Calculated properties

## GaP
DFT-PBEsol results
remark: without LO-TO splitting
highest phonon wavenumber at q = 0 (without LO–TO splitting): 357 cm⁻¹
measured: highest zone-centre phonon = 367.3 cm⁻¹ (zinc blende, 300 K, Raman scattering)

## hcp Ho (P63/mmc)
HSE06+D3 results
remark: 4f moments left out
spin magnetic moment μ_S on the holmium atom: 0.37 Bohr magnetons
measured: ordered moment = 10 μB (hcp, for Ho, neutron diffraction)

## TmPt3 (Pm-3m)
RPBE results
formation energy from the elements: -1.04 eV/atom
measured: formation enthalpy = -364 kJ/mol, or -0.944 eV per atom (give or take 0.022, by direct synthesis calorimetry)

## B3Ca4LaO10 (Cm)
r²SCAN+rVV10 results
bulk modulus K: 106 GPa

## haydeeite (Cl2Cu3H6MgO6)
DFT-r2SCAN results
spin magnetic moment μ_S on the copper atom: 0.69 Bohr magnetons

## ZrPt (Cmcm)
DFT-HSE06 results
a-axis lattice constant: 3.355 Å
b lattice parameter: 10.400 Å
c-axis lattice parameter: 4.331 Å

## wolframite-type MgWO4 (P2/c)
B3LYP results
volume: 11.2 Å3/atom
measured: volume = 10.98 Å³/atom (diffraction)

## H3KO6Se2 (Pbcn)
DFT (LDA) results
volume: 11.7 Å3/atom

## Te3Tl2 (Cc)
RPBE results
remark: it relaxed far from the starting structure
calculated minimum vertical gap between the valence and conduction bands: 0.77 eV
measured: Te3Tl2 (C2/c): band gap = 0.7 eV (single crystal, conductivity and Hall effect)

## hexagonal La2O2S
vdW-DF-cx results
formation energy from the elements: -3.28 eV/atom
measured: formation enthalpy = -1724 kJ/mol (powder, average of compiled experimental values)

## TlCuSe2 (I-42d)
DFT-PBE results
volume: 26.7 Å3/atom
measured: volume = 24.81 Å³/atom (diffraction)

## olivine-type S4Tm2Zn
revTPSS results
remark: 4f levels left out
calculated bandgap energy: 2.41 eV
measured: band gap = 3.6 eV (olivine type)

## grossite (Al4CaO7)
MS2 results
a-axis lattice constant: 12.865 Å
b lattice parameter: 8.881 Å
c-axis lattice parameter: 5.442 Å
unit-cell angle β: 106.71 °
measured: a = 12.886, b = 8.883, c = 5.442 Å (295 K, powder X-ray diffraction, on the paper's own axes)

## rock-salt BaSe
r²SCAN0 results
calculated minimum vertical gap between the valence and conduction bands: 3.98 eV
measured: smallest direct gap = 3.66 eV (NaCl type, single crystal, 2 K, direct gap at X point)

## natisite-type GeLi2O5Ti
HSE06+D3 results
optical dielectric constant: 3.34

## LaO4V (P21/c)
BEEF-vdW results
a-axis lattice constant: 6.806 Å
b lattice parameter: 7.369 Å
c-axis lattice parameter: 8.504 Å
unit-cell angle β: 125.67 °
measured: b = 7.281, c = 6.722 Å (monoclinic (monazite type), powder, P21/n setting, XRD reference data, on the paper's own axes)

## AsCr (Pnma)
rev-vdW-DF2 results
stiffness matrix element C33: 163 GPa
stiffness matrix element C44: 53.0 GPa
stiffness matrix element C66: 120 GPa

## beta-Ag2Te
DFT-r2SCAN results
volume: 23.1 Å3/atom
measured: volume = 22.61 Å³/atom (diffraction)

## GaN
r²SCAN+rVV10 results
aggregate shear modulus: 114 GPa
isotropic Young's modulus: 287 GPa
effective isotropic Poisson ratio: 0.261
stiffness matrix element C11: 366 GPa
stiffness matrix element C12: 137 GPa
stiffness matrix element C13: 98.5 GPa
measured: shear modulus = 118 GPa, Young's modulus = 295 GPa (nanoindentation), Poisson's ratio = 0.23 (wurtzite), C11 = 390 GPa (wurtzite, single crystal, bulk), C12 = 145 GPa (single crystal, 300 K), C13 = 106 GPa (single crystal, 300 K)

## LiNO3 (R-3c)
revPBE results
formation energy from the elements: -0.82 eV/atom
measured: formation enthalpy = -483.1 kJ/mol (298 K)

## B11Ba4FO20 (Cmc21)
DFT-r2SCAN results
a-axis lattice constant: 18.841 Å
b lattice parameter: 10.727 Å
c-axis lattice parameter: 8.648 Å
measured: a = 18.811, b = 10.715, c = 8.603 Å (296 K, diffraction, on the paper's own axes)

## spinel Cr2HgS4
RPBE results
magnetization M: 0.86 μ_B/atom
measured: saturation moment per atom = 0.8571 μB (2 K, SQUID magnetometry)

## filled skutterudite CeP12Ru4
SCAN results
a-axis lattice constant: 8.032 Å
measured: a = 8.038 Å (filled skutterudite)

## orthorhombic PdS2, geometry from r2SCAN plus rVV10 nonlocal correlation
RPA results
formation energy from the elements: -0.30 eV/atom
measured: formation enthalpy = -0.281 eV/atom (298 K)